Within PBEsol+DMFT, Rh2CoSe6 (C2/m) is found to have a largest lasting magnetic moment of any d shell in the paramagnetic regime of 0.241 μB, a largest instantaneous d-shell magnetic moment of 1.391 μB and an effective mass enhancement of 1.256.
IrCo3 (P-6m2) was studied in LDA (remark: not the ground state), where its average vF equals 2.602 10⁵ m/s, its spin polarization ratio near the Fermi energy equals 3.99 % and its highest spin moment of any atom equals 1.637 μB.
MgHg2Zn3Te6 (Pmm2) was studied in HSE06, where its conduction-band effective mass equals 0.10 m_e.
Within WC, Mg6Te5Se (C2/m) (-3.6% uniaxial strain along [010], other dimensions held) is found to have a conduction-band effective mass of 0.22 m_e.
Within HSE06, Sr2ZnAsSb (Cmc21) is found to have a unit-cell parameter a of 4.439 angstrom, a b-axis lattice constant of 18.61 angstrom, a c of 7.343 angstrom, a calculated density of 4.788 g/cm³ and a mean nearest-neighbor separation of 2.783 angstrom.
Zr3As4 (I-43d) (-0.8% uniaxial strain along [001]) was studied in HSE06, where its density of states within about 0.4 eV of the Fermi energy equals 0.142 states/eV per atom.
Within HSE06, Mg2HgZnSe3S (Cm) (at 3 GPa) is found to have a conduction-band effective mass of 0.17 m_e.
B1 zinc sulfide (-1.6% biaxial strain in the (001) plane) was studied in r2SCAN+D3(BJ), where its average volume per atom equals 15.6 Å³/atom. In the lab, unstrained ZnS (16-layer polytype, P63mc) shows a volume of 19.78 Å³/atom (diffraction).
Within r2SCAN, NiSiP2 (P-4m2) (-0.5% biaxial strain in the (001) plane) is found to have an out-of-plane strain normal to (001) of 0.510 %.
Within LDA, Cu2ZrTe3 (P21/m) is found to have a density of states within about 0.4 eV of the Fermi energy of 0.174 states/eV per atom.
V3Mo3RhGa (R3) was studied in r2SCAN, where its average volume per atom equals 14.3 Å³/atom.
Ba8Cu3Pd3Zn2 (P1) was studied in r2SCAN, where its calculated density equals 5.479 g/cm³, its mean nearest-neighbor separation equals 2.918 angstrom, its unit-cell parameter a equals 6.484 angstrom, its b-axis lattice constant equals 6.492 angstrom, its c equals 13.33 angstrom and its Pd-site bond distance averaged over the first neighbor shell equals 2.631 angstrom.
Within PBEsol, Ba2CaNbS6 (C2/m) (at 1 GPa) is found to have an average volume per atom of 24.3 Å³/atom.
PtCuGaZn (F-43m) (on the lattice of PtCuGaAl) was studied in r2SCAN, where its density of states within about 0.2 eV of the Fermi energy equals 0.266 states/eV per atom and its average vF equals 11.90 10⁵ m/s.
Within HSE06, gamma-TaNO (+1.6% biaxial strain in the (100) plane) is found to have an average volume per atom of 13.6 Å³/atom. Experiment gives unstrained TaNO (C2/m) a volume of 13.51 Å³/atom (diffraction).
rhombohedral double perovskite Ba2BiTaO6 (at 6 GPa) was studied in HSE06@PBE, where its calculated minimum vertical band gap equals 3.542 eV. In experiments on Ba2BiTaO6 (R-3), the band gap is 3.2 eV (film, 40 nm, optical absorption).